DFT results

Q: What does r²SCAN give for Fe13Ti7O30 (P1)?
A: The atomic volume is 10.2 Å^3/atom.

Q: What does r²SCAN give for Ta2Cr2C3 (No. 166) (spin-unpolarized)?
A: The atomic volume is 10.7 Å^3/atom.

Task: estimate the r²SCAN result for HfNb5C6 (No. 12).
Answer: atomic volume 11.4 Å^3/atom

Q: What does r²SCAN give for Y2ZnSi3 (No. 44)?
A: The atomic volume is 19.1 Å^3/atom.

Q: What does r2SCAN+rVV10 give for Rb2CrF5 (No. 62)?
A: The atomic volume is 15.7 Å^3/atom.
Measurements on it find a volume of 16.11 Å³/atom (diffraction).

Task: estimate the r²SCAN result for A15 Mo3Os.
Answer: atomic volume 15.3 Å^3/atom
In experiments on it, the volume is 15.33 Å³/atom (diffraction).

Q: What does r²SCAN give for Ca2TiO4 (No. 139)?
A: The atomic volume is 13.0 Å^3/atom.

Task: estimate the r²SCAN result for C15b GdMgNi4.
Answer: atomic volume 14.1 Å^3/atom

Task: estimate the r²SCAN result for Co2Al (P4/mmm).
Answer: atomic volume 11.4 Å^3/atom

Task: estimate the r²SCAN result for C15b YMgNi4.
Answer: atomic volume 13.9 Å^3/atom

Task: estimate the r²SCAN result for Y6BiSe4 (No. 63).
Answer: atomic volume 25.8 Å^3/atom

Q: What does r²SCAN give for Li2SrSiS4 (No. 121)?
A: The atomic volume is 20.5 Å^3/atom.

Task: estimate the r²SCAN result for Ba8Mn8O21 (No. 6).
Answer: atomic volume 14.0 Å^3/atom

Task: estimate the r²SCAN result for kotulskite (PdTe).
Answer: atomic volume 21.7 Å^3/atom
Experimentally, it has a volume of 21.17 Å³/atom (diffraction).

Q: What does r²SCAN give for Hf3Se4 (No. 65)?
A: The atomic volume is 21.6 Å^3/atom.

Q: What does r²SCAN give for TcNi (No. 141)?
A: The atomic volume is 12.4 Å^3/atom.

Q: What does r²SCAN give for ZrTiC2 (No. 166)?
A: The atomic volume is 11.6 Å^3/atom.

Task: estimate the r²SCAN result for NbNi2Se3 (No. 11).
Answer: atomic volume 20.2 Å^3/atom

Task: estimate the r2SCAN+D4 result for C18H14O2N4 (No. 15).
Answer: atomic volume 9.6 Å^3/atom

Q: What does r²SCAN give for MnPdGe (P-62m)?
A: The atomic volume is 15.5 Å^3/atom.
Experiment gives it a volume of 15.17 Å³/atom (diffraction).

Task: estimate the r²SCAN result for HfSiO4 (I41/amd).
Answer: atomic volume 10.8 Å^3/atom
Experiment gives it a volume of 10.73 Å³/atom (diffraction).

Task: estimate the r²SCAN result for Sc7GeS5 (No. 63).
Answer: atomic volume 18.6 Å^3/atom

Q: What does r²SCAN give for Sr2Rh (No. 225)?
A: The atomic volume is 32.2 Å^3/atom.

Q: What does r²SCAN give for CuCd2InSe4 (No. 121)?
A: The atomic volume is 26.6 Å^3/atom.

Q: What does r²SCAN give for NiSc3AlS7 (No. 173)?
A: The atomic volume is 20.1 Å^3/atom.

Q: What does r²SCAN give for Th2S3 (No. 62)?
A: The atomic volume is 23.5 Å^3/atom.
As measured, it has a volume of 23.61 Å³/atom (diffraction).

Task: estimate the r²SCAN result for Zr9Mo4O3 (No. 194).
Answer: atomic volume 17.2 Å^3/atom

Q: What does HSE06 give for ZnCoFe4O8 (No. 160)?
A: The atomic volume is 10.6 Å^3/atom.

Task: estimate the r²SCAN result for Ba2CdRuO6 (No. 225).
Answer: atomic volume 14.3 Å^3/atom

Task: estimate the r²SCAN result for Y3Zn2Ga9 (No. 71).
Answer: atomic volume 18.4 Å^3/atom

Q: What does r²SCAN give for ScSe5 (No. 14)?
A: The atomic volume is 27.1 Å^3/atom.

Task: estimate the r²SCAN result for Ti2ZnGa (No. 123).
Answer: atomic volume 15.5 Å^3/atom